formula	space group	system	experiment	method	remark	average volume per atom [Å^3/atom]
monoclinic AlGa$_{3}$In$_{2}$As$_{6}$	Cm	+1% uniaxial strain along [100]	-	PET-OMat-S (machine-learned potential)	-	25.8
cubic ordered Sn$_{0.25}$Si$_{0.75}$C	P$\bar{4}$3m	-0.8% uniaxial strain along [111]	-	MACE-MPA-0 (machine-learned potential)	-	11.7
PbCaFeBiO6	F-43m	-	-	r²SCAN	doubtful	13.2
cuprite (Cu$_{2}$O)	-	+1.5% uniaxial strain along [111]	unstrained Cu2O (Pn-3m): volume = 12.97 Å³/atom (diffraction)	MACE-MPA-0+D3(BJ) (machine-learned potential)	-	12.8
fluorite TiO2	Fm-3m	-	TiO2 (P42/mnm): volume = 10.39 Å³/atom (diffraction)	GGA-PBEsol	-	9.1
LaScAl2O6	Fm-3m	-	-	RPBE	-	10.7
rhombohedral ordered Ge$_{0.5}$Sn$_{0.5}$S$_{0.5}$Se$_{0.5}$	R3m	-	-	PET-OMat-S (machine-learned potential)	-	24.7
CuBiO2	P4mm	at 8 GPa	-	MACE-MPA-0 (machine-learned potential)	-	13.2
orthorhombic Ni$_{2}$OSBr$_{2}$	Pmm2	-	-	optB88-vdW	-	18.3
trigonal ordered In$_{0.5}$Al$_{0.5}$P$_{0.5}$Sb$_{0.5}$	P3m1	-	-	PBE+D3(BJ)	-	27.4
Nb2O5	P2/m	-2% uniaxial strain along [010]	unstrained Nb2O5 (C2/c): volume = 11.91 Å³/atom (diffraction)	PET-OMat-S (machine-learned potential)	-	14.3
monoclinic ordered Ta$_{0.5}$Nb$_{0.5}$C	Cm	-	-	GGA-PBE	-	11.2
rhombohedral Bi	R$\bar{3}$m	-	volume = 34.99 Å³/atom (4 K, diffraction)	LAK	doubtful: it relaxed to a cell whose proportions differ from the given one's by over 8%	42.2
tetragonal ordered MgSn$_{0.5}$Si$_{0.5}$As$_{2}$	I$\bar{4}$	-3% biaxial strain in the (110) plane	-	LDA	-	24.1
Ce2S2Te	P-3m1	-	-	GGA-PBE	-	28.8
orthorhombic Bi$_{2}$NiFe	Cmmm	+2.4% uniaxial strain along [100]	-	GGA-PBEsol	-	19.7
monoclinic SnGe$_{2}$O$_{6}$	C2/c	-0.5% biaxial strain in the (001) plane	-	rigid-ion Morse (force field)	-	13.6
monoclinic NiCo$_{4}$Si$_{10}$	C2/m	-1.2% uniaxial strain along [010]	-	PET-OMat-S (machine-learned potential)	-	12.8
hexagonal ordered W$_{0.5}$Mo$_{0.5}$S$_{2}$	P$\bar{6}$m2	-	-	LDA	-	17.0
trigonal ordered InTe$_{0.5}$Se$_{0.25}$S$_{0.25}$	P3m1	-3% biaxial strain in the (0001) plane	-	PBE+D3(BJ)	-	30.3
MgCdCo4O8	F-43m	+1.5% biaxial strain in the (110) plane	-	CHGNet 0.3.0 (machine-learned potential)	-	10.6
wurtzite GaSb	P63mc	-	-	r²SCAN	-	28.8
Cs4ZrSnI12	R-3m	-	-	GGA-PBE	-	48.4
rhombohedral Sn$_{5}$W$_{3}$Nb$_{3}$Eu	R$\bar{3}$m	-	-	PBE+U	-	20.8